DFT results

Formula	Symmetry	System	experiment	Method	Volume per atom [Å^3/atom]
Ta5VCr2	I4/mmm, tetragonal	+3% (110) biaxial strain	-	HSEsol	16.0
Sn3In2Se6	P-31m, trigonal	-	-	DFT-PBEsol	26.7
Br (bromine)	Pbcm, orthorhombic	-	Br (Cmce): volume = 32.25 Å³/atom (80 K, diffraction)	r2SCAN+D3(BJ)	31.4
YAgAl	P63/mmc	-	-	BEEF-vdW	22.0
Ta2MoCo6Al3	P4/mmm	-	-	DFT-PBEsol	12.3
Sr6AsP2At3	C2/m	-	-	DFT-PBEsol	35.0
Rh3Al3Si	R-3m, rhombohedral	-	-	PET-OMat-S (machine-learned potential)	14.8
Sc10Sb3P5Te2	Amm2, orthorhombic	-	-	DFT-r2SCAN	22.3
AgAlGeSe4	I-4, tetragonal	-	-	DFT-r2SCAN	25.4
Mg2CoSn	P63/mmc	-0.5% biaxial strain in the (0001) plane	-	PET-OMat-S (machine-learned potential)	18.3
Na2LaInSe4	P2/m	-	-	DFT-PBEsol	25.9
Ca3Ni7SiGe	R-3m, rhombohedral	ordering with R-3m symmetry, 100% of pairs unlike	-	r2SCAN+rVV10	14.6
PbMgSe2	P4/mmm	P-1 order with 67% unlike pairs	-	DFT-r2SCAN	25.6
Nb3SeS	Cmcm, orthorhombic	-	-	rev-vdW-DF2	18.7
ZrSn2S2Se4	Cm	at 2 GPa	-	HSE06+D3	23.8
MnAu5	Pmmn, orthorhombic	-	-	DFT-PBEsol	16.6